Compound, Symmetry, System, lab value, Method, Result
BeZn2Se2Te, P3m1, -, -, r²SCAN, effective mass of electrons 0.16 mₑ
FeCu2, P21/m, in the FeIr2 lattice, -, PBEsol+DMFT, maximum long-time d-shell magnetic moment in the paramagnetic phase 2.596 Bohr magnetons; largest instantaneous d-shell magnetic moment 2.763 Bohr magnetons
Zr2Ti5C3N4, R3m, -, -, PET-OMat-S (machine-learned potential), lowest zone-center optical phonon frequency (negative if imaginary) 88.10 cm⁻¹
Ca2Cu3As, R-3m, -, -, PET-OMat-S (machine-learned potential), volume per atom 18.1 Å^3/atom
Nb2Co3Sn2, R3m, -, -, BEEF-vdW, DOS near E_F (about ±0.2 eV) 0.981 states/eV per atom; spin polarization near the Fermi level -41.64 %; largest on-site spin moment 1.155 Bohr magnetons
C20H28S4, P-1, -, -, TM, hole eff. mass (directional harmonic avg.) 1.689 mₑ
Ni2PdIn2, P3m1, -, -, HSE, computed band gap 0.00 eV
GaB3N4, Imm2, 4 GPa, -, r²SCAN+D4, volume per atom 9.6 Å^3/atom
TiVRh, P2/c, at 10 GPa, -, GGA-PBEsol, computed band gap 0.00 eV
VRu7, P-6m2, -, -, r²SCAN+rVV10, volume per atom 13.3 Å^3/atom
Sc4Ag2CuAl, R-3m, -, -, GGA-PBEsol, DOS near E_F (about ±0.2 eV) 0.850 states/eV per atom; Voigt–Reuss–Hill shear modulus 35.48 GPa; Young's modulus (Voigt–Reuss–Hill average) 94.18 GPa; elastic tensor component C11 148.7 GPa; elastic tensor component C12 73.40 GPa; elastic tensor component C13 51.35 GPa
LiFeS2, I-42d, -, -, PET-OMat-S (machine-learned potential), ΔE_f -0.65 eV/atom
KPbTa2O6, Fm-3m, "ε_[110] = -1%, uniaxial", -, WC, DOS near E_F (about ±0.2 eV) 0.243 states/eV per atom
D024 TiPt3, P63/mmc, +3.38% shear strain between [0001] and [11-20], -, vdW-DF2, computed band gap 0.00 eV
RuPt2AgCu4, R-3m, -, -, GGA-PBEsol, computed band gap 0.00 eV
MnTe2, R-3m, -2.4% (0001) biaxial strain, unstrained MnTe2 (Pa-3): volume 27.89 Å³/atom (diffraction), r²SCAN+rVV10, volume per atom 26.2 Å^3/atom